Calculated properties

TbNi2B2C (I4/mmm), (112) surface, no spin by r2SCAN -> surface energy 1.68 J m⁻²
velikite (Cu₂HgS₄Sn) by r2SCAN+rVV10 -> proportion of the equilibrium crystal habit covered by {001} faces 19.9 %
MnVO₄ (manganese vanadium oxide) (Cmcm) by r2SCAN -> maximum on-site magnetic moment 3.16 μB, magnetisation μ_0M 0.00 T, energy advantage of parallel spin alignment over the best alternative arrangement -15 meV per magnetic atom
AlB2-type B₂Y, (101̄1) surface plane by BEEF-vdW, on RPBE's structures -> O adsorption energy (BEEF-vdW) -2.78 eV
hexagonal close-packed Ti by r2SCAN, at 300 K with vibrations -> r2SCAN volume at room temperature including vibrational effects 17.44 Å³ per atom; vs experimental value: volume 17.66 Å³/atom (diffraction)
ZrCuSn2 (P4/nmm), (001) surface by r2SCAN -> surface energy 1.13 J m⁻²
AgZnInTe₃ (silver zinc indium telluride) (C222₁) by r2SCAN -> atomic volume 32.1 Å³ per atom
Co₂O₇P₂ (P2₁/c), (100) surface plane by r2SCAN+U+rVV10 -> surface energy 0.99 J m⁻²
Y₃AgS (yttrium silver sulfide) (Pnma) by HSE06 -> theoretical energy gap 0.00 eV
Zr2CoNi6 (C2/m), double counting: fixed, kelvin: 600 by r2SCAN+DMFT at 600 K with a fixed double counting -> magnetic-ion character at the poorer band edge in DMFT, set to 0 if gapless or if a wide band determines the gap 0.00 %
sapphire (Al₂O₃) by r2SCAN+rVV10 -> elongation of the equilibrium crystal habit 1, Wulff shape flatness 1.039, Wulff area fraction of the main facet family 39 %, average surface energy of the equilibrium crystal shape 2.24 J m⁻², formation energy of a 5-nanometer particle -3.218 eV/atom, sphericity of the equilibrium crystal shape 0.95; vs experimental value: mean surface energy 1 J/m² (from equilibrium with liquid nickel, sessile drop)
Zr₂ZnN (zirconium zinc nitride) (Cmcm) by PBEsol -> incompressibility 153 GPa